At the DFT-LDA level, zirconium titanium nickel germanide (ZrTi₃Ni₄Ge₄) (P4̄3m, #215) shows a cell volume per atom of 14.6 Å³/atom. At the SCAN level, PbSb2O6-type CaSb2O6 (P-31m) shows a cell volume per atom of 13.3 Å³/atom. Experimentally, CaSb2O6 (P-31m) has a volume of 13.27 Å³/atom (294 K, diffraction). According to DFT (PBEsol), PuBr₃ (plutonium(III) bromide) (P6₃/m, #176) has a cell volume per atom of 28.1 Å³/atom. According to r2SCAN meta-GGA, post-perovskite calcium metastannate has a cell volume per atom of 12.2 Å³/atom. As measured, CaSnO3 (Pm-3m) has a volume of 10.97 Å³/atom (diffraction). According to r2SCAN meta-GGA, Y2GaSi2 (Immm) has a cell volume per atom of 20.5 Å³/atom. According to MACE-MPA-0 (machine-learned potential), CaRuO3 (Pnma) has a cell volume per atom of 11.7 Å³/atom. In the lab, CaRuO3 (Pnma) shows a volume of 11.29 Å³/atom (diffraction). At the r2SCAN meta-GGA level, beryllium zinc telluride (BeZnTe₂) (Pmc2₁, #26) shows a cell volume per atom of 25.5 Å³/atom. According to HSE06+D3, HfSSe (Cm, #8) has a cell volume per atom of 24.3 Å³/atom. According to DFT (PBEsol), Y3C2 (R-3m) has a cell volume per atom of 20.6 Å³/atom. At the r2SCAN+rVV10 level, lead telluride (PbTe₂) (Pa3̄, #205) shows a cell volume per atom of 37.8 Å³/atom. At the r2SCAN meta-GGA level, intermetallic Au₂SnBi (P6̄m2, #187) shows a cell volume per atom of 24.5 Å³/atom. According to rVV10, Hf2Zr2TiSe10 (Cm) has a cell volume per atom of 25.3 Å³/atom. At the r2SCAN meta-GGA level, intermetallic V₄CrMn (P4/mmm, #123) shows a cell volume per atom of 12.3 Å³/atom. According to DFT (PBEsol), intermetallic TaMo₅Mn₂Ru₄ (I4mm, #107) has a cell volume per atom of 14.1 Å³/atom. According to HSE06 hybrid DFT, strontium lead sulfide (Sr₄PbS₅) (I4/mmm, #139) has a cell volume per atom of 27.3 Å³/atom. According to PET-OMAD-S (machine-learned potential), hafnium niobium boride (HfNb₂B₄) (Immm, #71) has a cell volume per atom of 10.6 Å³/atom.